Calculated properties

According to GGA-PBEsol, GeMg2S4Zn (space group P4mm) has a volume of 17.4 Å³/atom.
According to HSE, Bi3N8V3 (space group Pm) (-2.4% axial strain in the [100] direction) has a calculated VBM–CBM gap of 0.96 eV.
At the PBE+D3(BJ) level, VMoS4 (space group P-6m2) shows a volume of 16.9 Å³/atom.
At the r²SCAN level, δ-B2H8Mg (+1% (100) biaxial strain, out-of-plane dimension fixed) shows a calculated minimum direct band gap of 5.870 eV.
When Al0.5In0.5N (alloy, wurtzite, P63mc) is measured, the optical gap is 2.56 eV (film, sputtered on sapphire, degenerate n-type 10^20-10^21 cm-3, Burstein-Moss shifted). At the HSE06@PBE level, AlInN2 (space group Pmc21) (+2.4% (001) biaxial strain, out-of-plane dimension fixed) shows a calculated minimum direct band gap of 2.114 eV.
According to GGA-PBEsol, GaIn2P3 (space group I-4m2) ((110) in-plane biaxial strain of -3%) has an electron effective mass m* of 0.08 m_e.
At the LAK level, MoTiCN (space group Pm) (on the lattice of CrTiCN) shows a near-Fermi-level density of states (DOS, window half-width ≈ 0.4 eV) of 0.266 states/eV per atom.
As measured, Ni (Fm-3m) has a saturation moment per atom of 0.616 μB (fcc, ground state, T = 0). At the GGA-PBEsol level, Ni (space group Fm-3m) shows a net magnetic moment μ of 0.67 μ_B/atom.
Measurements on unstrained NiSb (P63/mmc) find a volume of 17.28 Å³/atom (diffraction). According to GGA-PBE, breithauptite (NiSb) (space group P63/mmc) (-0.75% biaxial strain in the (0001) plane) has a volume of 17.5 Å³/atom.
At the GGA-PBEsol level, Al2C2La3Mn3 (space group P-4m2) (pressurized to 8 GPa) shows a dilatation ΔV/V of -10.28 %.
At the GGA-PBEsol level, antiperovskite Ca3SnO (space group Pm-3m) shows an E_f of -1.71 eV atom⁻¹.
At the LDA (VWN) level, TaZn2 (space group Fd-3m) (+0.5% axial strain in the [111] direction) (remark: doubtful: it includes the strain energy of another functional's geometry) shows an elastic strain energy of 2.860 meV/atom.
According to r²SCAN, Cd2CrO4 (space group I4/mmm) (remark: doubtful: it includes the strain energy of another functional's geometry) has an E_f of -1.47 eV atom⁻¹.
According to HSE06@PBE, 2H-GeSi has a calculated minimum direct band gap of 0.970 eV.
As measured, Pt (Fm-3m) has a shear modulus of 62.2 GPa, a Young's modulus of 173 GPa (fcc), a C11 of 347 GPa (cubic, single crystal, 298 K), a C12 of 251 GPa (fcc), a C44 of 76.5 GPa (fcc) and a Poisson's ratio of 0.39. At the CHGNet 0.3.0 (machine-learned potential) level, Pt (platinum) (space group Fm-3m) shows a VRH shear modulus G of 27.43 GPa, a VRH Young's modulus of 79.23 GPa, a C11 of 256.4 GPa, a C12 of 226.6 GPa, a C44 of 41.26 GPa and a Poisson's ratio (Hill) of 0.444.
At the PBE+D3(BJ) level, SnTe2 (tin ditelluride) (space group P-3m1) shows a wavenumber of the lowest-lying optical phonon at the Brillouin zone centre (negative if imaginary) of 105.6 cm-1.